Simulation summary

| Compound | Symmetry | Case | Method | Remark | Result | lab value |
|---|---|---|---|---|---|---|
| Lu2BiSbO6 | R3 | -0.5% biaxial strain in the (0001) plane | r²SCAN | - | V/N 16.5 Å^3/atom | - |
| TiAuInGa | Pmmm, orthorhombic | - | r²SCAN | - | V/N 17.6 Å^3/atom | - |
| BaLaPd2P2 | P-3m1, trigonal | at 6 GPa | r²SCAN | - | lattice parameter a 4.178 Å; c-axis lattice parameter 8.500 Å; mass density 7.119 g/cm³; avg. NN distance rNN 2.672 Å; shortest Ba–neighbor distance in the first coordination shell 3.284 Å; maximum first-shell Ba–neighbour separation r_max 3.342 Å | - |
| Ag3C3N3Te2S | Cm, monoclinic | - | HSE | - | V/N 27.9 Å^3/atom | - |
| Mg5ZnTe6 | P31m | - | TASK | - | hole conductivity effective mass (directional harmonic mean) 0.549 mₑ | - |
| quicklime (CaO) | P63/mmc, hexagonal | - | GGA-PBEsol | - | V/N 13.6 Å^3/atom | CaO (Fm-3m): volume 13.95 Å³/atom (298 K, diffraction) |
| CaCuSi3 | I4mm, tetragonal | - | PET-MAD-S 1.6 (machine-learned potential) | - | bulk modulus 87 GPa | - |
| BaPbSO6 | P312 | - | WC | - | computed E_gap 1.31 eV | - |
| ordered PtSe1.5Te0.5 | P3m1, trigonal | +2% uniaxial strain along [1-100] | DFT-LDA | - | density of states N(E) averaged over approximately EF ± 0.2 eV 0.323 states/eV per atom | - |
| monoclinic ZrO2 | P21/c | -2.4% uniaxial strain along [010] | r²SCAN | without LO-TO splitting | highest Γ-point phonon frequency 761 cm^-1 | unstrained ZrO2 (monoclinic, P21/c): highest zone-centre phonon 757 cm⁻¹ (highest Raman-active mode, Raman spectroscopy) |
| MgPbCdO2ICl | Cm, monoclinic | - | MS-B86bl | - | formation energy -1.24 eV atom⁻¹ | - |
| ordered Ba0.25Sr0.75CaSb | Amm2, orthorhombic | - | HSE | doubtful | hole conductivity effective mass (directional harmonic mean) 1.457 mₑ | - |
| Al6NP4As | P3m1, trigonal | - | r²SCAN | - | wavenumber of the lowest-lying optical phonon at the Brillouin zone centre (negative if imaginary) 58.58 cm^-1 | - |
| MgIn3 | Pm-3m | - | PBEsol+SOC | - | density of states N(E) averaged over approximately EF ± 0.2 eV 0.383 states/eV per atom | - |
| nitrogen dioxide (NO2) | P-1, triclinic | at 4 GPa | SevenNet-l3i5+D3(BJ) (machine-learned potential) | - | wavenumber of the lowest-lying optical phonon at the Brillouin zone centre (negative if imaginary) 122.2 cm^-1 | - |
| Cr2MoFe6Si3 | Immm, orthorhombic | - | PBEsol+DMFT | - | largest long-lived d-shell local moment in the paramagnetic state 1.774 μ_B; maximum instantaneous local moment of a d shell 2.502 μ_B | - |